compound; symmetry; system; experiment; method; remark; calculated band gap [eV]
C6H8N10O10; P-1; -; -; HISS; -; 3.93
BiS2; C2/m; on the lattice of SbS2; BiS2 (monoclinic high-pressure phase, C2/m): band gap = 1.1 eV (powder, UV-Vis-NIR spectroscopy); M08-HX; -; 3.34
cubic Ba2O6SnTi; Fm-3m, no. 225; -; -; PBEsol; -; 2.98
orthorhombic CLu4S3; Cmmm, no. 65; -; -; PBEsol; -; 0.00
Li3AgLu4Te8; P-3m1; -; -; r²SCANh; -; 1.71
tetragonal Cu2NbPt5; I4/mmm, no. 139; -; -; MS-PBEl; -; 0.00
Ga2S2Se; R-3m; -; -; HSE06+D3(BJ); doubtful; 0.34
tetragonal CFeGaZr2; P4/mmm, no. 123; -; -; r²SCAN+rVV10; not the ground state; 0.00
orthorhombic aluminum orthoniobate; Cmcm, no. 63; -; -; PBEsol; -; 3.80
monoclinic EuI3O9; P2_1/c, no. 14; -; -; r2SCAN; -; 0.39
tetragonal CoNi5Pt2; I4/mmm, no. 139; +0.75% strain applied along the [001] axis; -; PBEsol; -; 0.00
orthorhombic Au2SSe2Si; Cmc2_1, no. 36; -; -; HSE06; doubtful: it relaxed to a cell whose proportions differ from the given one's by over 8%; 2.42